Simulation summary

We ran EAM (force field) on AgMo3 (P4/mmm) (remark: doubtful: it relaxed to a cell whose proportions differ from the given one's by over 8%) and found that its bulk modulus B is 210 GPa.
We ran PET-OMat-S (machine-learned potential) on MoVC2 (R-3m) and found that its bulk modulus B is 288 GPa.
We ran SevenNet-l3i5 (machine-learned potential) on Cr6FeNi (Pm-3, no. 200) and found that its bulk modulus B is 237 GPa.
We ran SevenNet-l3i5 (machine-learned potential) on Ba2RuPbO6 (P4/mmm) and found that its bulk modulus B is 107 GPa.
When LiMg2 (P-3m1) is calculated with MEAM (force field), the bulk modulus B is 27 GPa.
We ran MACE-MPA-0 (machine-learned potential) on PdAuSn8 (C222, no. 21) and found that its bulk modulus B is 52 GPa.
When InCl (Cmcm, no. 63) is calculated with GGA-PBEsol, the bulk modulus B is 22 GPa.
We ran SevenNet-0 (machine-learned potential) on HfTiN2 (P-3m1) and found that its bulk modulus B is 279 GPa.
We ran GGA-PBE on AuInSn2 (P-3m1, no. 164) and found that its bulk modulus B is 39 GPa.
When Sn2NCl (R-3m, no. 166) is calculated with LDA, the bulk modulus B is 67 GPa.
We ran SevenNet-0 (machine-learned potential) on Hf2Zr4CS5 (P3m1, no. 156) (remark: doubtful: it relaxed to a cell whose proportions differ from the given one's by over 8%) and found that its bulk modulus B is 135 GPa.
We ran SevenNet-0 (machine-learned potential) on Mg3ZnSe4 (Cmmm, no. 65) and found that its bulk modulus B is 68 GPa.
When Ge2Si3O10 (C2, no. 5) is calculated with MACE-MPA-0 (machine-learned potential), the bulk modulus B is 16 GPa.
We ran MACE-MPA-0 (machine-learned potential) on KBa3Ru2O9 (P63/mmc) and found that its bulk modulus B is 61 GPa.
We ran PBEsol+D3(BJ) on In3GaP4 (P-43m, no. 215) and found that its bulk modulus B is 74 GPa.
We ran SevenNet-l3i5 (machine-learned potential) on Ta4VC5 (R-3m, no. 166) and found that its bulk modulus B is 319 GPa.
We ran PET-OMAD-S (machine-learned potential) on Hf4S7Se (R3m, no. 160) and found that its bulk modulus B is 45 GPa.
We ran PET-OMAD-S (machine-learned potential) on TaSi3C4 (P3m1, no. 156) and found that its bulk modulus B is 210 GPa.
When V2C (Fd-3m) is calculated with GFN1-xTB (tight binding) (remark: doubtful: the cell is unstable against strain in DFT), the bulk modulus B is 126 GPa.
We ran PET-MAD-S 1.6 (machine-learned potential) on In6N5P (P3m1, no. 156) and found that its bulk modulus B is 120 GPa.
We ran rigid-ion Morse (force field) on BaSr2Zr3O9 (Cmmm, no. 65) and found that its bulk modulus B is 181 GPa.
When Cd2Zn3Se3Te2 (R3m, no. 160) is calculated with MACE-MPA-0 (machine-learned potential), the bulk modulus B is 43 GPa.
We ran GGA-PBEsol on SiGe3 (P-4m2, no. 115) and found that its bulk modulus B is 74 GPa.
In the lab, Cu (Fm-3m) shows a bulk modulus of 137.1 GPa (300 K, ultrasonic pulse-echo). We ran rev-vdW-DF2 on Cu and found that its bulk modulus B is 149 GPa.